Computed values

| Crystal | Space group | System | measured | Functional | Remark | Result |
|---|---|---|---|---|---|---|
| monoclinic HfPtSSe3 | Pm | - | - | optB88-vdW | - | formation energy -0.92 eV/atom |
| tetragonal Ba2MgO2I2 | I4/mmm | - | - | PBEsol | - | calculated smallest direct gap 3.553 eV |
| AsFCl2 | Cm | - | - | HSE06+D3(BJ) | doubtful: it relaxed to a cell whose proportions differ from the given one's by over 8% | calculated band gap 5.08 eV |
| monoclinic GeSi3C3Sn | Pm | - | - | r2SCAN | without LO-TO splitting | highest zone-center phonon frequency 782 cm-1 |
| rhombohedral niobium(IV) sulfide (NbS2) | R-3m | - | - | GFN1-xTB (tight binding) | - | volume 16.0 Å³/atom |
| tetragonal Au-Ag compound Au5Ag | P4/mmm | - | - | r2SCAN | - | lattice constant a 2.928 Å; lattice constant c 12.25 Å; density 17.28 g/cm³; mean distance to the nearest neighbour 2.904 Å |
| cubic BaSrAlNbO6 | F-43m | - | - | OFR2 | doubtful: the cell and its end members may not have kept one structure | energy of mixing from Sr2AlNbO6 and Ba2AlNbO6 in the Fm-3m structure 6.897 meV/atom |
| monoclinic ordered K0.5Na0.5CN | C2/c | - | - | vdW-DF3-opt1 | doubtful: the cell and its end members may not have kept one structure | energy of mixing from NaCN and KCN in the Pmmn structure -4.769 meV/atom |
| tetragonal ordered Cs0.5K0.5LiSe | P4mm | - | - | PBEsol | - | hole mass (harmonic mean over directions) 0.873 m_e; shear modulus (Hill average) 11.67 GPa; Young's modulus (Hill average) 29.17 GPa; elastic constant C11 45.22 GPa; elastic constant C12 8.47 GPa |
| cubic magnesium hafnium nitride (MgHf3N) | Pm-3m | - | - | HSE06 | doubtful: it includes the strain energy of another functional's geometry | formation energy -0.64 eV/atom |
| double perovskite strontium aluminum niobate | - | +0.8% [110] uniaxial strain | - | DD-PBE0 | - | calculated band gap 5.11 eV |
| Ta5VC6 | P-3m1 | - | - | HSE06 | - | calculated band gap 0.00 eV |
| orthorhombic barium difluoride | - | - | bulk modulus = 79 GPa (PbCl2 type) | r2SCAN | - | bulk modulus 62 GPa |
| orthorhombic Ag2CdPbS2Se2 | Fmm2 | [100]–[010] shear strain: +3.6% | - | r2SCAN | - | lowest optical phonon at the zone centre (negative if imaginary) 26.47 cm⁻¹ |
| trigonal Pd3TeS3Se2 | P3m1 | - | - | vdW-DF2 | - | volume 22.3 Å³/atom |
| trigonal rubidium cesium platinum fluoride (RbCsPtF6) | P312 | - | - | r2SCAN | - | lowest optical phonon at the zone centre (negative if imaginary) -49.48 cm⁻¹ |
| trigonal WReSe3Te | P3m1 | - | - | r2SCAN+D3(BJ) | - | net magnetic moment 0.11 μB/atom |
| trigonal vanadium oxide (V2O) | P-3m1 | - | - | HSE06 | - | density of states within about 0.2 eV of the Fermi level 0.408 states/eV per atom; mean Fermi velocity 3.704 10⁵ m/s |
| hexagonal Eu-Ag-Bi compound EuAgBi | P6_3mc | - | EuAgBi (P63/mmc): volume = 27.94 Å³/atom (diffraction) | vdW-DF-cx+U | - | volume 27.3 Å³/atom |
| tetragonal Ir-Pt-Cu compound Ir3PtCu4 | P4/mmm | - | - | PBEsol | without LO-TO splitting | highest zone-center phonon frequency 252 cm-1 |
| RbSi | P3m1 | - | - | MN15-L | - | density of states within about 0.2 eV of the Fermi level 0.421 states/eV per atom |
| orthorhombic yttrium iridium silicide (Y2IrSi) | Amm2 | - | - | mBEEF | - | volume 21.9 Å³/atom |
| cubic Ti3SiC | Pm-3m | keeping the Ti3GaC lattice | - | PET-OMat-S (machine-learned potential) | - | lowest optical phonon at the zone centre (negative if imaginary) 115.8 cm⁻¹ |
| cubic Ba2CrSbO6 | Fm-3m | +1.5% (111) biaxial strain, out-of-plane dimension fixed | - | r2SCAN | without LO-TO splitting | highest zone-center phonon frequency 708 cm-1 |